| compound | symmetry | case | functional | remark | result | experiment |
|---|---|---|---|---|---|---|
| Al$_{4}$CuPtZr$_{2}$ | Amm2, orthorhombic | - | r2SCAN meta-GGA | - | electron-phonon interaction constant lambda 0.414; average distance an electron travels between collisions at 300 K 5.113 nm | - |
| Ta2V4CN2 | C2 | on the lattice of Ta2Nb4CN2 | r2SCAN meta-GGA | - | electron-phonon interaction constant lambda 0.571; average distance an electron travels between collisions at 300 K 2.409 nm | - |
| AlRuSc$_{2}$ | Fm-3m, cubic | in the unit cell of Sc$_{2}$RuCo | DFT (PBEsol) | - | electron-phonon interaction constant lambda 0.327; average distance an electron travels between collisions at 300 K 6.832 nm | - |
| PtPd3Ge2Si2 | Amm2 | on the lattice of PtNi3Ge2Si2 | DFT (PBEsol) | - | electron-phonon interaction constant lambda 0.221; average distance an electron travels between collisions at 300 K 18.03 nm | - |
| TaWMoP3 | Cm | - | r2SCAN meta-GGA | - | electron-phonon interaction constant lambda 0.355; average distance an electron travels between collisions at 300 K 6.755 nm | - |
| Mo2NiB2 | Immm | - | DFT (PBEsol) | - | electron-phonon interaction constant lambda 0.233; average distance an electron travels between collisions at 300 K 7.938 nm | - |
| W$_{3}$Ti$_{2}$C$_{5}$ | Amm2, orthorhombic | - | r2SCAN meta-GGA | doubtful | electron-phonon interaction constant lambda 1.231; average distance an electron travels between collisions at 300 K 1.236 nm | - |
| VTiGe$_{2}$Si$_{2}$ | C2, monoclinic | in the unit cell of TiNbGe$_{2}$Si$_{2}$ | DFT (PBEsol) | - | electron-phonon interaction constant lambda 0.224; average distance an electron travels between collisions at 300 K 10.55 nm | - |
| VNbHf$_{2}$N$_{2}$ | Pm, monoclinic | - | r2SCAN meta-GGA | - | electron-phonon interaction constant lambda 0.283; average distance an electron travels between collisions at 300 K 6.718 nm | - |
| Nb | Im-3m | - | DFT (PBEsol) | - | electron-phonon interaction constant lambda 1.411; average distance an electron travels between collisions at 300 K 2.696 nm | electron–phonon coupling constant = 1.04 (bcc, tunnelling, proximity electron tunneling spectroscopy) |
| Ti2HfN3 | Immm | on the lattice of Ti2NbN3 | DFT (PBEsol) | - | electron-phonon interaction constant lambda 0.647; average distance an electron travels between collisions at 300 K 4.698 nm | - |
| Al$_{2}$ZnNiIr$_{2}$Ta$_{3}$ | Amm2, orthorhombic | - | DFT (PBEsol) | doubtful | electron-phonon interaction constant lambda 0.452 | - |
| intermetallic Ru$_2$PtCuAl$_4$ | #21 | - | r2SCAN meta-GGA | - | electron-phonon interaction constant lambda 0.330; average distance an electron travels between collisions at 300 K 5.162 nm | - |
| MoW$_{2}$TaP$_{4}$ | Pmm2, orthorhombic | - | r2SCAN meta-GGA | - | electron-phonon interaction constant lambda 0.329; average distance an electron travels between collisions at 300 K 7.265 nm | - |
| Ta6C5 | C2/m | - | r2SCAN meta-GGA | - | electron-phonon interaction constant lambda 0.543; average distance an electron travels between collisions at 300 K 5.549 nm | - |
| RuNiCu4 | P4/mmm | - | r2SCAN meta-GGA | doubtful | electron-phonon interaction constant lambda 0.611 | - |